DFT results

HSE06 run on orthorhombic GeTe (Pnma) finished: computed band gap = 0.54 eV [measured: GeTe (amorphous): optical gap 0.7 eV (298 K, Tauc gap)]
r2SCAN run on orthorhombic NiLiGe2 (Pbam) finished: density = 6.17 g/cm³, energy above competing phases = 41 meV/atom, cohesive energy = 3.74 eV/atom, states at Fermi level = 0.27 per eV per atom
r2SCAN+rVV10 run on CuAuI2 (Cccm) finished: density = 6.32 g/cm³, energy above competing phases = 162 meV/atom, cohesive energy = 2.69 eV/atom
HSE06 run on monoclinic Ta2SnZnO8 (P2) finished: computed least direct gap = 5.10 eV
HSE06+D3 run on rhombohedral CdS (R-3m) finished: computed band gap = 1.85 eV [measured: CdS (greenockite, P63mc): band gap 2.4 eV]
AMSET (r2SCAN's bands fitted to HSE06's, with spin-orbit coupling) run on hexagonal BeLi6O4 (P63mc), temperature: 300, bands: hse06, carriers: holes, doping: 19 finished: Seebeck coefficient with 10¹⁹ holes per cm³ at 300 K by AMSET = 545 μV/K, peak power factor with holes at 300 K by AMSET = 31.4 μW/(cm K²), peak figure of merit with holes at 300 K for an assumed lattice = 0.63
r2SCAN+rVV10 run on monoclinic Pb2BaS3 (C2/m) finished: mean electron mass = 0.30 electron masses
r2SCAN run on rhombohedral SrLi8Si (R-3m) finished: density = 1.31 g/cm³, energy above competing phases = 82 meV/atom, cohesive energy = 1.97 eV/atom, states at Fermi level = 0.46 per eV per atom
HSE06 run on Ba2LaN2H (P-3m1) finished: net moment = 0.00 μB per atom
r2SCAN, harmonic run on tetragonal Be3NiCo (I4mm), element: Ni finished: root-mean-square displacement of Ni along one axis at 298 K by r2SCAN = 0.06 Å
HSE06 run on Sc(CN2)F (P4/mbm) finished: volume = 13.7 Å³ per atom
r2SCAN run on cubic NiMgLiSb (F-43m) finished: resistivity at 300 K = 33.1 μΩ cm
r2SCAN run on tetragonal Co2LuGe2 (I4/mmm) finished: net moment = 0.00 μB per atom
r2SCAN run on cubic Sn4RbCs (F-43m) finished: net moment = 0.00 μB per atom
r2SCAN+rVV10 run on half-Heusler BiPdSc finished: computed least direct gap = 0.62 eV
r2SCAN run on rhombohedral TaTiBaKO6 (R3m) finished: electronic permittivity = 5.13, lowest optical vibration at Γ = 141 cm⁻¹, highest vibration at Γ, with the longitudinal shift = 848 cm⁻¹, mean frequency of the polar vibrations = 164 cm⁻¹
r2SCAN run on Li3CaTaO5 (P1) finished: volume = 10.7 Å³ per atom
r2SCAN+rVV10, averaged at 300 K run on orthorhombic CaKICl2 (Cmcm) finished: mean hole mass = 1.02 mₑ
r2SCAN run on monoclinic MoTh2C2 (C2/m) finished: net moment = 0.00 μB per atom
r2SCAN run on cubic YB6 (Pm-3m) finished: density = 3.73 g/cm³, energy above competing phases = 15 meV/atom, cohesive energy = 6.34 eV/atom, states at Fermi level = 0.11 per eV per atom [measured: density 3.72 g/cm³ (cubic)]
r2SCAN run on tetragonal HfGeTe (P4/nmm) finished: volume = 23.8 Å³ per atom [measured: volume 21.22 Å³/atom (diffraction)]
r2SCAN, of the electrons alone, at long wavelengths run on tetragonal PtSe (P42/mmc) finished: refractive index = 3.770, birefringence = 0.916
r2SCAN+rVV10 run on Li6SiAs (P4/mmm) finished: energy of formation = -0.49 eV per atom
r2SCAN run on YBeAlSi2 (P3m1) finished: volume = 18.8 Å³ per atom
r2SCAN run on trigonal TiRbIO6 (P312) finished: volume = 16.3 Å³ per atom
phonons alone in r2SCAN, at 300 K run on tetragonal HfMgY2Sb2 (P-4m2) finished: mean free path of electrons at 300 K = 5.2 nm
r2SCAN run on cubic Al5AgS8 (F-43m) finished: volume = 18.5 Å³ per atom
G0W0 with spin-orbit coupling run on hexagonal BN (P-6m2) finished: computed band gap = 6.56 eV [measured: optical gap 6.04 eV (deep-UV cryogenic micro-photoluminescence of the exciton)]
r2SCAN run on tetragonal PdBeS2 (P-4m2) finished: energy above competing phases = 16 meV/atom, cohesive energy = 4.28 eV/atom
r2SCAN+rVV10 run on hexagonal Pt2PdLiB (P-62m) finished: density = 12.59 g/cm³, energy above competing phases = -8 meV/atom, cohesive energy = 5.40 eV/atom, states at Fermi level = 0.30 per eV per atom
r2SCAN+rVV10, from the optical spectrum run on trigonal TaIn3F6 (P-31m) finished: plasma energy of the free electrons = 5.71 eV
r2SCAN+rVV10, quasi-harmonic to first order run on corundum-type Ti2O3 finished: mean linear thermal expansion at 300 K by r2SCAN = 5.8 10⁻⁶/K, mean linear thermal expansion from 300 to 1000 K by r2SCAN = 7.3 10⁻⁶/K, mean Grüneisen parameter at 300 K by r2SCAN = 1.29 [measured: linear thermal expansion coefficient 26 10⁻⁶/K (along c, 283 to 333 K), Grüneisen parameter 1.13]